Computed values

O6 Si2 Ti1 in C2 by r²SCAN (remark: doubtful) => reciprocal of the direction-averaged inverse hole effective mass 2.760 m₀
Ga3 Ge1 Sc1 Te7 in P3m1 by LDA (remark: doubtful: it includes the strain energy of another functional's geometry) => heat of formation -0.38 eV/atom
geikielite (magnesium metatitanate) in R-3 by r²SCAN (remark: without LO-TO splitting) => highest phonon wavenumber at q = 0 (without LO–TO splitting) 716 1/cm [measured: highest zone-centre phonon = 714 cm⁻¹ (powder, 293 K, Raman spectroscopy)]
cubic calcium titanium oxide in Pm-3m by HSE => calculated bandgap 3.24 eV [measured: CaTiO3 (orthorhombic perovskite, Pnma): band gap = 3.62 eV (powder, 300 K, UV-vis diffuse reflectance)]
cubic zirconium dioxide by MACE-MPA-0 (machine-learned potential) => longitudinal wave velocity of the polycrystalline aggregate 7.554 km/s, shear sound speed (polycrystalline) 3.707 km/s, Debye characteristic temperature from elastic data 550.1 K [measured: ZrO2 (phase not stated): longitudinal speed of sound = 7020 m/s (ceramic, sample density 5.70 g/cm3), transverse speed of sound = 3660 m/s (ceramic, sample density 5.70 g/cm3)]
Ge2 N2 O1 in Cmc21 by HSE06@PBE => calculated Eg (direct) 4.422 eV
TlI (thallium(I) iodide), freestanding sheet, +6% equibiaxial in-plane strain by r2SCAN+rVV10 => electron affinity 2.51 eV
Fe1 Ni3 in R-3m by GGA-PBEsol => net spin moment 1.06 μ_B/atom [measured: Fe1 Ni3 (Pm-3m): saturation moment per atom = 1.183 μB (magnetic induction)]